Calculated properties

Within DFT-HSE06, ZrSn3Se8 (space group R-3m) (on the lattice of ZrSn3S8) is found to have a calculated band gap of 0.00 eV.
AsI3 (space group R-3, no. 148) was studied in r²SCAN+rVV10, where its calculated band gap equals 2.15 eV. Measurements on it find a band gap of 2.54 eV (single crystal, linear extrapolation to 0 K).
GeSiO4 (space group C2) (+3% uniaxial strain along [001]) was studied in rigid-ion Morse (force field), where its volume equals 19.3 Å³/atom.
Within EAM (force field), L10 AuCu (space group P4/mmm) (+0.5% biaxial strain in the (001) plane) is found to have a lowest optical phonon at the zone centre (negative if imaginary) of 148.8 cm⁻¹.
ZnPb3S2Se2 (space group Cm, no. 8) was studied in DFT (LDA), where its hole mass (harmonic mean over directions) equals 0.615 m_e.
Within EAM (force field), fluorite-type Al2Pt is found to have a volume of 16.9 Å³/atom. Experiment gives it a volume of 17.20 Å³/atom (diffraction).
Li2BaMgP2O8 (space group P-3) was studied in SevenNet-0 (machine-learned potential), where its formation energy equals -2.66 eV/atom.
GaInAl2O6 (space group P-3m1, no. 164) was studied in vdW-DF-C09, where its hole mass (harmonic mean over directions) equals 1.399 m_e.
zinc-blende SiGe was studied in GFN1-xTB (tight binding), where its calculated smallest direct gap equals 1.854 eV.
Within optB88-vdW, a 2D slab of GeBi2Te4 (remark: doubtful) is found to have an electron affinity of 5.23 eV.
Within rev-vdW-DF2, MoWSe4 (space group P-6m2, no. 187) (-0.8% biaxial strain in the (0001) plane) is found to have a calculated band gap of 0.88 eV. As measured, Mo0.5W0.5Se2 (monolayer, P63/mmc) has an optical gap of 1.57 eV (monolayer, 300 K, photoluminescence).
Within DFT (LDA), Ni (space group Fm-3m, no. 225) is found to have an elastic constant C12 of 209.9 GPa, an elastic constant C44 of 155.2 GPa and a largest spin moment on one atom of 0.623 μB. As measured, it has a C12 of 150 GPa (rounded values), a C44 of 124 GPa (single crystal, resonant frequency in saturating field) and an ordered moment of 0.62 μB (for Ni, neutron scattering).